| compound | symmetry | case | observed | theory | remark | result |
|---|---|---|---|---|---|---|
| trigonal InGaPSb | P3m1, no. 156 | neutral In antisite on the Sb site, 36-site supercell, all Δμ = 0 relative to the elemental phases | - | MACE-MPA-0 (machine-learned potential) | - | ΔEf 0.98 eV |
| CuAu-ordered Ga2SbAs | - | - | - | DFT-LDA | - | volumetric mass density 5.605 g cm⁻³; average distance from each atom to its closest neighbor 2.501 Å; average distance from Sb to its 4 nearest neighbors 2.589 Å; average distance from As to its 4 nearest neighbors 2.471 Å |
| rhombohedral PbSiGe2 | R3m, no. 160 | (11-20)-oriented surface, 4.2 Å thick layer | - | DFT (PBE) | - | IP 4.70 eV |
| tetragonal BaPd2PAs | P4mm, no. 99 | - | - | MACE-MPA-0 (machine-learned potential) | - | mean atomic volume 21.8 Å³/atom |
| orthorhombic AgCuAs2S2 | Pmn21, no. 31 | (100)-oriented surface, 3.9 Å thick layer | - | DFT (PBE) | - | surface energy σ 0.25 J m-2 |
| trigonal HgZn3Te4 | P3m1, no. 156 | Al substituting for Zn (site 1 of 3), 8.33% Al doping | - | TPSS | - | calculated largest Eg near the Fermi energy 0.405 eV; calculated energy separation between the highest filled and lowest empty states 0.000 eV |
| tetragonal Li2VCoP2 | P-4m2, no. 115 | - | - | revPBE | - | density of states within about 0.4 eV of the Fermi energy 0.632 states/eV per atom; spin polarization near the Fermi level 6.46 %; largest local spin magnetic moment μ_spin 0.708 μB |
| Sb2Se2Te | R3m | neutral Sb interstitial, 35-atom cell, from the pure elements | - | PET-OMat-S+D3(BJ) (machine-learned potential) | - | ΔEf 2.15 eV |
| monoclinic HfZrSe4 | P21/m, no. 11 | two-dimensional structure, 1-layer | - | HSE06@PBE | - | calculated bandgap energy 1.26 eV |
| MoWSe3Te | - | two-dimensional structure | - | DFT (PBEsol) | - | hole conductivity effective mass (directional harmonic mean) 0.575 m_0; enthalpy of mixing from the two-dimensional end members W2Se3Te and Mo2Se3Te of the same structure type 0.650 meV/atom |
| CrFeB8 | P2/m | - | - | DFT (PBEsol) | - | E_f -0.29 eV per atom |
| Si2CGe | Pmm2 | neutral Ge vacancy, 32-atom cell | - | DFT (PBE) | - | density of states within about 0.4 eV of the Fermi energy 0.186 states/eV per atom |
| monoclinic Ag2Ni3Sn2 | Cm, no. 8 | (010)-oriented surface, 10.0 Å thick layer | - | DFT (r2SCAN) | - | average distance from each atom to its closest neighbor 2.509 Å; distance between the top and bottom atomic planes of the slab 8.390 Å; smallest interatomic separation 2.386 Å |
| orthorhombic Al3GaSb3Bi | Pmm2, no. 25 | neutral Sb antisite on the Ga site, 32-site supercell, all Δμ = 0 relative to the elemental phases | - | DFT (PBEsol) | - | ΔEf 1.67 eV |
| tetragonal Al3BN4 | P-42m, no. 111 | at a (001) biaxial strain of +2.4% | - | DFT (PBEsol) | - | cell length a 4.296 Å; unit cell dimension c 4.095 Å |
| rhombohedral SnSb2Se2Te2 | R3m, no. 160 | In substituting for Sn, 1-in-4 replacement | - | DFT (r2SCAN) | doubtful: it includes the strain energy of another functional's geometry | energy of substitution -0.11 eV |
| tetragonal Fe2SSe | P4mm, no. 99 | - | - | rev-vdW-DF2 | - | mean atomic volume 17.0 Å³/atom |
| trigonal In3P2As | P3m1, no. 156 | (11-20)-oriented surface, 8.3 Å thick layer | - | HSE06@PBE | - | calculated direct band gap 1.823 eV |
| monoclinic ZnCd2SSe2 | Cm, no. 8 | neutral native S interstitial, 30 atoms/cell | - | DFT (PBE) | - | maximum host-atom displacement 1.074 Å |
| trigonal YSc2N3 | P-3m1, no. 164 | - | - | SCAN | - | calculated largest Eg near the Fermi energy 0.367 eV; calculated energy separation between the highest filled and lowest empty states 0.367 eV |
| orthorhombic CoPdNi4Si12 | Cmmm, no. 65 | - | - | DFT (r2SCAN) | - | average distance from Pd to its 8 nearest neighbors 2.445 Å |
| rhombohedral CoCuSi4 | R-3m, no. 166 | - | - | DFT (PBE) | doubtful: it includes the strain energy of another functional's geometry | E_f -0.09 eV per atom |
| orthorhombic TaWO4 | Cmmm, no. 65 | (010)-oriented surface, 7.0 Å thick layer | - | DFT (PBEsol) | doubtful | density of states within about 0.2 eV of the Fermi energy 0.388 states/eV per atom |
| monoclinic Al5InSbAs4P | Cm, no. 8 | - | - | DFT (PBEsol) | - | E_f -0.34 eV per atom |
| rhombohedral Bi2Sb2SeTe5 | R3m, no. 160 | - | - | PBE+D3(BJ) | - | cell length a 4.288 Å; unit cell dimension c 59.38 Å |
| orthorhombic Al2In2P2AsSb | Pmm2, no. 25 | - | - | PET-MAD-S 1.6+D3(BJ) (machine-learned potential) | - | Voigt–Reuss–Hill shear modulus 31.56 GPa; aggregate Young's modulus Y (VRH) 81.37 GPa; highest Gamma-point phonon wavenumber of the calculated cell 388.6 cm-1; enthalpy of mixing ΔH_mix from the Pmm2 end members In4P2AsSb and Al4P2AsSb 15.31 meV/atom; Poisson's ratio (Hill) 0.289; hardness (Vickers, empirical estimate) 4.766 GPa |
| BiSb3Te4Se2 | - | neutral Sb antisite on the Se site (site 2 of 2) in a sheet, 20 atoms/cell | - | HSEsol | doubtful | workfunction 5.28 eV |
| Al2O3 | R3m | neutral Al interstitial, 35-atom cell, Al-rich | - | DFT (PBEsol) | doubtful: it includes the strain energy of another functional's geometry | ΔEf 5.48 eV |
| In2Ga4P3Sb3 | Pmm2 | neutral O interstitial, 24-atom cell | - | r²SCAN+D4 | - | density of states within about 0.4 eV of the Fermi energy 0.027 states/eV per atom |
| orthorhombic GeSiO4 | Cmmm, no. 65 | Ag substituting for Si, 1-in-4 replacement | - | B3LYP | - | calculated largest Eg near the Fermi energy 1.730 eV; calculated energy separation between the highest filled and lowest empty states 0.000 eV |
| hexagonal GaSe | P-6m2, no. 187 | two-dimensional structure, N = 2 layers | GaSe (P-6m2): ionisation energy = 5.4 eV (ultraviolet photoemission in ultrahigh vacuum) | PBE0@PBE | - | IP 6.18 eV |
| monoclinic HfSn2SSe5 | Cm, no. 8 | - | - | r²SCAN+D3(BJ) | - | cell length a 13.93 Å; cell parameter along the b axis 3.766 Å; unit cell dimension c 9.159 Å; volumetric mass density 6.055 g cm⁻³; average distance from each atom to its closest neighbor 2.649 Å; β (conventional cell) 105.8 degrees |